Simulation summary

Na8SF6 (R-3)
functional: PET-MAD-S 1.6+D3(BJ) (machine-learned potential)
lowest optical phonon at the zone centre (negative if imaginary): 68.11 cm⁻¹

In3GaSe3S (Cm), +2% biaxial strain in the (100) plane
functional: rev-vdW-DF2
remark: doubtful: the gap is so narrow that the bands may be crossed or inverted
computed band gap: 0.10 eV

Fe2BaP4O14 (C2/c)
functional: PBEsol+SOC
remark: not the ground state
net magnetic moment: 0.48 μB per atom

AuCoCaSi2 (I-4m2)
functional: WC
net magnetic moment: 0.21 μB per atom

Cs2SiF2Br2Cl2 (Fmmm)
functional: HSE06
computed smallest direct gap: 5.187 eV

GaV2S4 (I41/amd), uniaxial strain ∥ [110]: +2%, transverse dimensions constant
functional: PBEsol
net magnetic moment: 0.00 μB per atom

C18H12N4 (P-1)
functional: BLYP+D3(BJ)
computed band gap: 1.62 eV

Ag3MnTi4 (P4/mmm)
functional: PBEsol
formation energy: -0.06 eV per atom

As2Se3, sheet, +1.2% biaxial strain in its plane
functional: r2SCAN
remark: without LO-TO splitting
highest zone-center phonon frequency: 261 cm⁻¹

AlB2-type CrB2, +1% equibiaxial strain in (0001)
functional: LDA
density of states within about 0.2 eV of the Fermi level: 0.862 states/eV per atom
mean Fermi velocity: 2.830 10⁵ m/s
largest spin moment on one atom: 0.000 μB
observed: CrB2 (P6/mmm): ordered moment 0.5 μB (for Cr, in a cycloidal order, by neutron scattering, on a very thin sample)

Ni3Fe7 (C2/m)
functional: PBEsol
density of states within about 0.2 eV of the Fermi level: 1.202 states/eV per atom
spin polarisation near the Fermi level: -7.11 %
largest spin moment on one atom: 2.328 μB

ordered In0.625Ga0.375As (Pmm2), 38% unlike-species pairs, Pmm2 ordering
functional: PBEsol
volume: 26.1 Å³ per atom

ordered Al2Te0.5Se2.5 (C2)
functional: LDA
formation energy: -0.74 eV per atom

NbPd6Cu (Amm2), +3% biaxial strain in the (010) plane
functional: MS-B86bl
density of states within about 0.4 eV of the Fermi level: 0.764 states/eV per atom

RhLiSe2 (P-3m1), at a pressure of 4 GPa
functional: r2SCAN
volume: 17.1 Å³ per atom

C5FeS5 (C2/c)
functional: rVV10
lowest optical phonon at the zone centre (negative if imaginary): 31.11 cm⁻¹